Formula  Symmetry  System  Theory  Remark  Result  lab value
ScBiO4  No. 13  -  DFT (PBEsol)  -  average volume per atom 12.6 Å³ per atom  -
TiAlCo2  No. 123  -  DFT (LDA)  -  electronic DOS in a window of about ±0.4 eV centered on the Fermi energy 0.780 states/eV per atom; spin polarization near EF 6.82 %; maximum local spin moment 0.236 Bohr magnetons  TiAlCo2 (Fm-3m): ordered moment 0.35 μB (for Co)
Ga2AlP2As  Cm  -  DFT (LDA)  -  ΔHf -0.43 eV per atom  -
BaPdAs2  No. 63  -  DFT (LDA)  doubtful: it includes the strain energy of another functional's geometry  ΔHf -0.88 eV per atom  -
CdZn3O4  R3m  -  HISS  -  theoretical electronic band gap 2.43 eV  CdZn3O4 (alloy, P63mc): band gap 2.46 eV (film, near-band-edge luminescence)
CsKLi2Te2  P4mm  -  HSEsol  -  theoretical direct gap Eg,dir 3.022 eV  -
CuRhSe2  No. 166  -  DFT (PBEsol)  -  optical reflectance for 589 nm light 67.19 %; refractive index at 589 nm 2.445; 589 nm extinction coefficient 4.236; refractive index at 193 nm 1.368; 193 nm extinction coefficient 1.875  -
Cs2GeClBr5  I4mm  -  DD-r2SCANH  -  theoretical electronic band gap 3.72 eV  -
delafossite YCuO2  No. 166  (11-20) biaxial strain, ε = -2%  DD-RSH-CAM+SOC  -  theoretical direct gap Eg,dir 4.942 eV  -
CsAuH3  No. 139  -  r2SCAN+D3(BJ)  -  ε∞ (isotropic average) 4.152; long-wavelength refractive index n∞ averaged over polarisation directions 2.038; Δn (ne − no) -0.114  -
Al4NP2As  P-4m2  -  GFN1-xTB (tight binding)  without LO-TO splitting  highest phonon wavenumber at q = 0 (without LO–TO splitting) 430 cm^-1  -
Sr2Pd  No. 225  -  rev-vdW-DF2  -  frequency of the lowest Γ-point optical mode (negative values denote imaginary frequencies) 102.0 cm^-1  -
SnGe  No. 53  -  AM05  -  average volume per atom 28.8 Å³ per atom  -
Ca2La4CoNi3  No. 8  (001) biaxial strain, ε = -1%  DFT (PBEsol)  -  average volume per atom 24.9 Å³ per atom  -
MgIn2SnN4  No. 121  -  PET-OMat-S (machine-learned potential)  -  average volume per atom 15.2 Å³ per atom  -
ScLaInSn  F-43m  -  hybrid DFT (HSE06)  without LO-TO splitting  highest phonon wavenumber at q = 0 (without LO–TO splitting) 137 cm^-1  -
BaCdO2  No. 152  at the lattice parameters of BaZnO2  hybrid DFT (HSE06)  -  theoretical direct gap Eg,dir 3.329 eV  -
YRu2Sb2  No. 139  -  DFT (PBEsol)  -  electronic DOS in a window of about ±0.2 eV centered on the Fermi energy 0.469 states/eV per atom; GH 42.21 GPa; polycrystalline Young's modulus (Hill) 114.4 GPa; stiffness matrix element C11 176.6 GPa; stiffness matrix element C12 119.8 GPa; stiffness matrix element C13 95.06 GPa  -
AlBAs2  No. 160  (0001) biaxial strain, ε = -1%  DFT (PBEsol)  -  average volume per atom 17.9 Å³ per atom  -
Ba2Ni3S5  No. 65  -  hybrid DFT (HSE06)  -  ΔHf -1.11 eV per atom  -
anti-ThCr2Si2-type La2BiO2  -  (001) biaxial strain, ε = +1.6%  DFT (PBEsol)  without LO-TO splitting  highest phonon wavenumber at q = 0 (without LO–TO splitting) 415 cm^-1  -
TiSnPtS6  R3  +1.2% biaxial strain in the (0001) plane  rVV10  doubtful: the cells may differ in a second way, such as a distortion that only some of them made, so their differences needn't come from the stated change  frequency of the lowest Γ-point optical mode (negative values denote imaginary frequencies) 56.20 cm^-1  -
NiAuSn4  No. 123  -  OFR2  -  average volume per atom 22.3 Å³ per atom  -
Ti2PtS2Se4  No. 156  -  rVV10  -  theoretical electronic band gap 0.00 eV  -
Ag3TaSSe3  No. 160  -  PET-MAD-S 1.6+D3(BJ) (machine-learned potential)  -  frequency of the lowest Γ-point optical mode (negative values denote imaginary frequencies) 12.13 cm^-1  -
BaSr3Zn4In4  No. 6  -  DFT (r2SCAN)  -  electronic DOS in a window of about ±0.4 eV centered on the Fermi energy 0.505 states/eV per atom; maximum zone-centre phonon frequency ω_max of the modelled cell 153.5 cm^-1; mixing energy relative to BaZnIn and SrZnIn in the C2/m structure 4.921 meV/atom  -
Zn2PbO4  No. 227  -  DFT (r2SCAN)  -  average volume per atom 12.2 Å³ per atom  -
MgHfSiO5  No. 9  -  TASK  -  theoretical direct gap Eg,dir 6.773 eV  -
Zr4Si4SeS3  I4mm  -  PBE0-1/3  doubtful: it includes the strain energy of another functional's geometry  mixing energy relative to ZrSiS and ZrSiSe in the P4/nmm structure 10.59 meV/atom  -
TiZrSe4  No. 164  -  rev-vdW-DF2  -  frequency of the lowest Γ-point optical mode (negative values denote imaginary frequencies) 30.03 cm^-1  -
Ti2S  No. 194  at the lattice parameters of Ti2Se  optB88-vdW  without LO-TO splitting  highest phonon wavenumber at q = 0 (without LO–TO splitting) 276 cm^-1  -
ZrPt2S5Se  Cm  -  DSH  -  theoretical electronic band gap 1.16 eV  -